Calculated properties

K4AuI2Cl (P2/m)
functional: HSE06 hybrid DFT
calculated VBM–CBM gap: 3.8 eV

hexagonal Mn3Sn (P63/mmc), at 2 GPa
functional: MS2
total magnetic moment per atom: 2.7 μ_B/atom

Hf2IrPtCu2Al2 (#42)
functional: r2SCAN meta-GGA
electronic density of states near the Fermi level (within about 0.4 eV): 0.415 states/eV per atom
energy relative to the P-4m2 ordering: 89.87 meV atom⁻¹

Ga4AlP3As2 (Imm2)
functional: PET-OMAD-S (machine-learned potential)
cell volume per atom: 21 A^3/atom

cubic cesium lead chloride (#221), -1% equibiaxial strain in (001)
functional: DFT (PBEsol)
crystal density: 4.285 g/cm3
mean NN distance: 3.011 Å
shortest Cs–neighbor distance in the first coordination shell: 3.923 Å
maximum distance from Cs to its first-shell neighbors: 3.949 Å
(001) out-of-plane strain: 0.278 %
lab value: unstrained CsPbCl3 (cubic perovskite, Pm-3m): density 4.168 g/cm³ (323 K, X-ray)

Rh4AuIn3 (#123)
functional: PET-OMat-S (machine-learned potential)
bulk modulus B_0: 153 GPa

C3H12GaN (#160)
functional: rVV10
remark: doubtful
cell volume per atom: 9 A^3/atom
lab value: volume 9.78 Å³/atom (150 K, diffraction)

FeRu5Sn6 (#12)
functional: BEEF-vdW
formation enthalpy: 0.0 eV/atom

sodium hexafluoroiridate(IV) (#162), at 5 gigapascals
functional: PBEsol+SOC
total magnetic moment per atom: 0.0 μ_B/atom

Nb2Co7 (C2/m), -1.6% biaxial strain in the (100) plane
functional: r2SCAN meta-GGA
electronic density of states near the Fermi level (within about 0.2 eV): 1.186 states/eV per atom
spin polarization near E_F: -48.93 %
highest spin moment of any atom: 1.483 μ_B

RhCoRu2Ni2 (#8), at 4 gigapascals
functional: r2SCAN meta-GGA
electronic density of states near the Fermi level (within about 0.4 eV): 1.154 states/eV per atom
spin polarization near E_F: -9.56 %
highest spin moment of any atom: 2.006 μ_B

Al2Sn2O7 (#15)
functional: mBEEF
calculated direct band gap: 2.832 eV

CaLaAg (#107)
functional: WC
remark: doubtful: it includes the strain energy of another functional's geometry
formation enthalpy: -0.1 eV/atom

SeO (Ama2)
functional: r2SCAN+D3(BJ)
cell volume per atom: 17 A^3/atom

Cs2CrClBr5 (#107), +1.2% equibiaxial strain in (001)
functional: r2SCAN meta-GGA
cell volume per atom: 34 A^3/atom

LaMnRuP2 (F222)
functional: r2SCAN meta-GGA
cell volume per atom: 17 A^3/atom